PBEsol+D3 gives rock-salt FK (+2% biaxial strain in the (001) plane, other dimensions held) an energy relative to the unstrained cell of 2.741 meV/atom and a mean in-plane stress, positive in tension of 1.486 GPa.
r2SCAN gives Zr2VN3 (P-3m1) (remark: doubtful) a formation energy of -1.62 eV/atom.
PBE predicts that Mo2SbP (P-6m2) has a volume of 17.0 Å³/atom.
In the lab, NiAl (Pm-3m) shows a volume of 11.96 Å³/atom (diffraction). MEAM (force field) predicts that B2 NiAl (Pm-3m) has a volume of 11.9 Å³/atom.